{"compound": "Pt2SSe3", "space_group": "Cm", "system": "(010) surface, 7.4 Å film", "method": "DFT-PBEsol", "work function [eV]": 5.3}
{"compound": "tetragonal BiIn (001) surface", "space_group": "P4/nmm", "system": "t_film = 20.1 Å", "method": "DFT-PBE", "work function [eV]": 4.3}
{"compound": "SnCuO2", "space_group": "P4mm", "system": "sheet, 3 layers", "method": "DFT-PBEsol", "remark": "doubtful", "work function [eV]": 5.0}
{"compound": "orthorhombic MoW2 (010) surface", "space_group": "Fmmm", "system": "t_film = 6.7 Å", "method": "DFT-PBEsol", "work function [eV]": 4.9}
{"compound": "CsCl-type AlFe (110) surface", "system": "t_film = 6.1 Å", "method": "DFT-PBE", "work function [eV]": 4.7}
{"compound": "HfNbC2", "space_group": "P4/mmm", "system": "(110) surface, 4.5 Å film", "method": "DFT-r2SCAN", "work function [eV]": 3.1}
{"compound": "Li2Si", "space_group": "R-3m", "system": "(11-20) surface, 8.6 Å film", "method": "DFT (LDA)", "work function [eV]": 3.4}
{"compound": "Mo", "system": "(111)-oriented film, ~13 Å thick", "method": "MS2", "work function [eV]": 4.1}
{"compound": "ε-InAu3 (100) surface", "system": "t_film = 7.1 Å", "method": "PBE+D3(BJ)", "work function [eV]": 4.6}
{"compound": "orthorhombic Al2Ni (001) surface", "space_group": "Immm", "system": "t_film = 12.0 Å", "method": "DFT (LDA)", "work function [eV]": 4.0}
{"compound": "tetragonal ZrCo2Si2 (100) surface", "space_group": "I4/mmm", "system": "t_film = 3.7 Å", "method": "DFT-PBE", "work function [eV]": 4.3}
{"compound": "orthorhombic WGeSi (100) surface", "space_group": "Cmmm", "system": "t_film = 4.7 Å", "method": "DFT-r2SCAN", "work function [eV]": 4.9}
{"compound": "Li2Ca", "system": "(10-10)-oriented film, ~11 Å thick", "method": "r2SCAN+SOC", "work function [eV]": 2.8}
{"compound": "orthorhombic RuTiO4 (010) surface", "space_group": "Cmmm", "system": "t_film = 6.7 Å", "method": "revPBE", "work function [eV]": 5.7}
{"compound": "tetragonal Fe2KAs2 (101) surface", "space_group": "I4/mmm", "system": "t_film = 3.6 Å", "method": "DFT-PBE", "work function [eV]": 4.3}
{"compound": "tetragonal TaP4 (101) surface", "space_group": "P4/mmm", "system": "t_film = 10.8 Å", "method": "DFT-PBEsol", "work function [eV]": 4.7}
{"compound": "Ru", "system": "(111)-oriented film, approximately 11 Å thick, with Rh on the outermost Ru sites", "method": "DFT-PBE", "work function [eV]": 4.9}
{"compound": "Ag", "space_group": "Fm-3m", "system": "(001) surface, 12.4 Å film", "method": "DFT-PBE", "work function [eV]": 4.3, "experiment": "work function = 4.64 eV (fcc, single crystal, (001) face)"}
{"compound": "WMo2", "space_group": "Fmmm", "system": "(001) surface, 13.3 Å film", "method": "DFT-PBE", "work function [eV]": 4.5}
{"compound": "PdTeSe", "space_group": "P21/c", "system": "(010) surface, 6.4 Å film", "method": "DFT-PBE", "work function [eV]": 5.0}
{"compound": "L10 CuNi (110) surface", "space_group": "P4/mmm", "system": "t_film = 7.0 Å", "method": "DFT-PBEsol", "work function [eV]": 5.0}
{"compound": "Ti4S4TeSe3", "space_group": "P3m1", "system": "sheet, 1 layer", "method": "r2SCAN+D3(BJ)-ATM+SOC", "work function [eV]": 5.4}
{"compound": "NiAs-type BiNi (11-20) surface", "system": "t_film = 4.1 Å", "method": "DFT-PBEsol", "work function [eV]": 3.9}
{"compound": "tetragonal TaSiAs (100) surface", "space_group": "P4/nmm", "system": "t_film = 8.7 Å", "method": "r2SCAN+rVV10", "work function [eV]": 4.7}
{"compound": "GdN", "space_group": "Fm-3m", "system": "(001) surface, 10.0 Å film", "method": "DFT-PBE", "work function [eV]": 2.6}
{"compound": "tetragonal WSi2", "space_group": "I4/mmm", "system": "(110) surface, 11.3 Å film", "method": "DFT-PBEsol", "work function [eV]": 4.4, "experiment": "WSi2 (I4/mmm): work function = 4.62 eV"}
{"compound": "C54 TiSi2 (001) surface", "space_group": "Fddd", "system": "t_film = 10.6 Å", "method": "DFT-PBEsol", "work function [eV]": 3.8, "experiment": "TiSi2 (Fddd): work function = 4 eV"}
{"compound": "2H-TaS2", "space_group": "P63/mmc", "system": "2D form, 3-layer stack", "method": "DFT-r2SCAN", "work function [eV]": 6.1, "experiment": "TaS2 (P63/mmc): work function = 5.6 eV"}
{"compound": "monoclinic InSc4N5 (100) surface", "space_group": "C2/m", "system": "t_film = 4.6 Å", "method": "DFT-PBEsol", "work function [eV]": 3.7}
{"compound": "monoclinic RuAs4 (010) surface", "space_group": "P21/c", "system": "t_film = 7.6 Å", "method": "r2SCAN+rVV10", "work function [eV]": 4.9}
{"compound": "Al (001) surface", "system": "t_film = 14.1 Å", "method": "DFT-PBEsol", "work function [eV]": 4.3, "experiment": "work function = 4.41 eV (fcc, (001) face)"}
{"compound": "hexagonal Fe6HfGe6 (10-11) surface", "space_group": "P6/mmm", "system": "t_film = 7.5 Å", "method": "DFT-PBEsol", "remark": "not the ground state", "work function [eV]": 4.6}